First-principles data

| Formula | Symmetry | System | expt. | Theory | Remark | Result |
|---|---|---|---|---|---|---|
| rhombohedral Pb4SnSe5 | R-3m, No. 166 | (11-20) surface, thickness t = 8.7 Å | - | DFT (r2SCAN) | doubtful: it includes the strain energy of another functional's geometry | surface energy σ 0.30 J m⁻² |
| monoclinic Sc2AlInN4 | P2/m, No. 10 | - | - | DFT (PBEsol) | - | ρ 5.494 g/cc; nearest-neighbor distance averaged over all atoms 2.175 Å; lattice parameter a 5.429 Å; unit-cell parameter b 3.135 Å; cell parameter along the c axis 10.37 Å; angle between the a and c axes of the conventional cell 99.92 degrees |
| tetragonal NaLiGa2Te4 | I-4, No. 82 | - | - | DFT (PBEsol) | doubtful | m_e* 0.22 m0 |
| beta-zirconium chloronitride | - | neutral Zr vacancy (V_Zr), relative to the pure elements, supercell of 24 atoms | - | PBE+D3(BJ) | doubtful: the cells may be in different spin or electronic states, so their differences needn't come from the stated change | E_form 12.35 eV |
| rhombohedral GeBi2S2Te2 | R3m, No. 160 | two-dimensional structure, 2-layer | - | r2SCAN+rVV10 | doubtful: so small a gap may close between the k-points | theoretical band gap 0.05 eV |
| tetragonal Sc2Hf2Cu3Ag | I4mm, No. 107 | - | - | DFT (PBEsol) | - | bulk modulus B_0 109 GPa |
| rhombohedral ordered WSe1.75S0.25 | R3m, No. 160 | two-dimensional structure, 2-layer | - | PBE+D3(BJ) | - | theoretical E_g^dir 1.466 eV |
| P | Cmce | As substituting for P, 1 in 24 | - | SevenNet-0 (machine-learned potential) | doubtful: it includes the strain energy of another functional's geometry | energy of substitution 0.07 eV |
| orthorhombic SrSi6N8 | Imm2, No. 44 | O incorporated on the N sublattice (O_N) (site 3 of 3), substituted fraction x = 1/16 | undoped SrSi6N8 (Imm2): band gap = 3.6 eV (powder, diffuse reflectance edge) | PBE0@PBE | - | theoretical largest eigenvalue gap in the neighborhood of the Fermi level 2.881 eV; theoretical E_gap (HOMO-LUMO) 1.698 eV; total spin moment per cell 1 μ_B; largest local spin magnetic moment μ_spin 0.122 μ_B |
| tetragonal CsTlClI | P4mm, No. 99 | (110) surface, thickness t = 3.5 Å | - | DFT (PBE) | - | surface energy σ 0.09 J m⁻² |
| monoclinic ordered NiGe0.5Si0.5 | P2_1, No. 4 | - | - | DFT (PBE) | - | volume 12.4 Å^3/atom |
| hexagonal RbPb2AsBr2 | P-6m2, No. 187 | (11-20) surface, thickness t = 6.4 Å | - | HSEsol | - | E_vac − E_CBM 3.82 eV |
| tetragonal cadmium aluminum sulfide | I4_1/amd, No. 141 | In incorporated on the Cd sublattice (In_Cd), substituted fraction x = 1/4 | - | vdW-DF2 | doubtful: it includes the strain energy of another functional's geometry | energy of substitution 1.45 eV |
| trigonal MgAl2 | P-3m1, No. 164 | (10-11) surface, thickness t = 7.6 Å | - | DFT (PBEsol) | - | work function 3.84 eV |
| hexagonal hafnium monosilicide | P6_3/mmc, No. 194 | (10-10) surface, thickness t = 12.8 Å | - | PW91 | - | work function 4.32 eV |
| B20 nickel monosilicide | - | (001) surface, thickness t = 4.5 Å | - | DFT (PBE) | - | surface energy σ 0.93 J m⁻² |
| monoclinic Ga4Al3As7 | Cm, No. 8 | neutral Al vacancy (V_Al) (site 1 of 3), relative to the pure elements, supercell of 28 atoms | - | DFT (PBEsol) | doubtful: it includes the strain energy of another functional's geometry | E_form 3.12 eV |
| monoclinic W3Ge2Si4 | C2/m, No. 12 | (001) surface, thickness t = 9.0 Å | - | DFT (PBE) | - | theoretical band gap 0.00 eV |
| VPt3 | Pm-3m | (111) surface, 11.3 Å film | - | DFT (PBEsol) | - | near-Fermi-level density of states (DOS, window half-width ≈ 0.2 eV) 1.153 states/eV per atom; near-E_F spin polarization 60.37 %; largest local spin magnetic moment μ_spin 1.510 μ_B |
| face-centered cubic copper | - | neutral vacancy (V_Cu), simulation box of 27 atoms | - | DFT-LDA | - | near-Fermi-level density of states (DOS, window half-width ≈ 0.4 eV) 0.277 states/eV per atom |
| rhombohedral Sn2SbCl | R-3m, No. 166 | - | - | hybrid DFT (HSE06) | doubtful: the step to a band edge, which was taken from another method's bands, may not hold here | theoretical band gap 0.00 eV |
| tetragonal Mg8O7N | P4/mmm, No. 123 | far configuration | - | DFT (r2SCAN) | - | total spin moment per cell 2 μ_B; largest local spin magnetic moment μ_spin 0.514 μ_B; pair binding energy (negative = bound) -0.406 eV |
| HfPtSe2Te2 | - | Zr incorporated on the Hf sublattice (Zr_Hf) in a sheet, substituted fraction x = 1/6 | - | DFT (r2SCAN) | - | near-Fermi-level density of states (DOS, window half-width ≈ 0.4 eV) 0.174 states/eV per atom |
| Au3Li | Pm-3m | (111) surface, 4.6 Å film | - | DFT (PBE) | doubtful | near-Fermi-level density of states (DOS, window half-width ≈ 0.2 eV) 0.242 states/eV per atom |